LDA predicts that Ca₄N₂Se (Cmcm, No. 63) (remark: doubtful: it includes the strain energy of another functional's geometry) has a formation energy per atom of -1.6 eV/atom. LDA gives KSbBr4 (C2/m) (remark: doubtful: it includes the strain energy of another functional's geometry) a formation energy per atom of -1.2 eV/atom. r²SCAN predicts that AgPb2GaS4 (Pmn21) has a formation energy per atom of -0.6 eV/atom. LDA predicts that C₁₀H₁₀F₄N₂Zn (P2₁/c, No. 14) (remark: doubtful: it includes the strain energy of another functional's geometry) has a formation energy per atom of -0.6 eV/atom. PBEsol gives ordered PbMgSe₀.₅Te₁.₅ (P4̄m2, No. 115) a formation energy per atom of -0.5 eV/atom. mBEEF predicts that W₂TaSe₄Te₂ (P3m1, No. 156) (remark: doubtful: it includes the strain energy of another functional's geometry) has a formation energy per atom of -0.4 eV/atom. optPBE-vdW predicts that LuHBrI (P-3m1) (P-3m1 order with 25% unlike pairs) (remark: doubtful: it includes the strain energy of another functional's geometry) has a formation energy per atom of -1.5 eV/atom. r²SCAN+rVV10 gives MnAlCl6 (C2/m) a formation energy per atom of -1.6 eV/atom. PET-OMAD-S (machine-learned potential) gives V₂B (I4/mcm, No. 140) a formation energy per atom of -0.6 eV/atom. r²SCAN predicts that Ca₂PdIrIn (Pnma, No. 62) has a formation energy per atom of -0.6 eV/atom. rSCAN predicts that Ti₄MoRu₃ (P4/mmm, No. 123) (remark: doubtful: it includes the strain energy of another functional's geometry) has a formation energy per atom of -0.6 eV/atom. PBEsol gives Hf₃Au₃Zn₃Al₂Ga (P1̄, No. 2) a formation energy per atom of -0.4 eV/atom. vdW-DF3-opt2 predicts that Cs₂Rb₂AuBr₂Cl (P2/m, No. 10) has a formation energy per atom of -1.6 eV/atom. PBEsol predicts that ZnCd5O6 (P31m) has a formation energy per atom of -1.1 eV/atom. HSE06 gives SrPdGe₃ (I4mm, No. 107) a formation energy per atom of -0.6 eV/atom. HSE06 predicts that La₂Cu₂O₅ (P4₂/m, No. 84) has a formation energy per atom of -2.1 eV/atom. PBEsol predicts that CaCoIn (Pnma, No. 62) has a formation energy per atom of -0.1 eV/atom. PBEsol predicts that Sc₂SbS (R3̄m, No. 166) has a formation energy per atom of -1.5 eV/atom. PBEsol predicts that Zr₃NiGa₂Al₃ (P6̄2m, No. 189) has a formation energy per atom of -0.7 eV/atom. HSE06 predicts that MoCo₃ (P6̄m2, No. 187) (remark: doubtful: it includes the strain energy of another functional's geometry) has a formation energy per atom of 0.3 eV/atom. In experiments on MoCo3 (P63/mmc), the formation enthalpy is -21.2 kJ/mol (298 K, solid-electrolyte emf data). PBEsol gives KCaTi₂O₆ (P4/mmm, No. 123) a formation energy per atom of -2.8 eV/atom. r²SCAN predicts that Al₄ZrGeSe₁₀ (Amm2, No. 38) has a formation energy per atom of -0.8 eV/atom. MACE-MPA-0 (machine-learned potential) predicts that Cs₃OsS₄ (I4/mmm, No. 139) (remark: doubtful: it relaxed to a cell whose proportions differ from the given one's by over 8%) has a formation energy per atom of -0.5 eV/atom. LDA gives C15 PuAl₂ (remark: not the ground state) a formation energy per atom of -0.4 eV/atom. Experimentally, it has a formation enthalpy of -141.9 kJ/mol. PBEsol gives ScCu₂O₄ (I4₁/a, No. 88) a formation energy per atom of -1.7 eV/atom. r²SCAN gives Mn3Cr3Ge2 (R32) a formation energy per atom of 0.2 eV/atom. optPBE-vdW gives CoSeS (Pmn2₁, No. 31) (FM state) (remark: doubtful: it includes the strain energy of another functional's geometry) a formation energy per atom of -0.3 eV/atom. r²SCAN predicts that ordered Ga₀.₈₇₅Al₀.₁₂₅P₀.₂₅Sb₀.₇₅ (R3m, No. 160) has a formation energy per atom of -0.3 eV/atom. PBEsol+D3(BJ) gives CaAu₂Al (P6₃/mmc, No. 194) (remark: doubtful: it includes the strain energy of another functional's geometry) a formation energy per atom of -0.6 eV/atom. PBEsol gives RuPd₄IrSi₃ (Amm2, No. 38) a formation energy per atom of -0.6 eV/atom. r²SCAN gives ordered Cd₀.₃₇₅Zn₀.₆₂₅Se₀.₅Te₀.₅ (R3m, No. 160) a formation energy per atom of -0.6 eV/atom. r²SCAN gives CrNbF₆ (P4/mmm, No. 123) (FM state) a formation energy per atom of -3.0 eV/atom.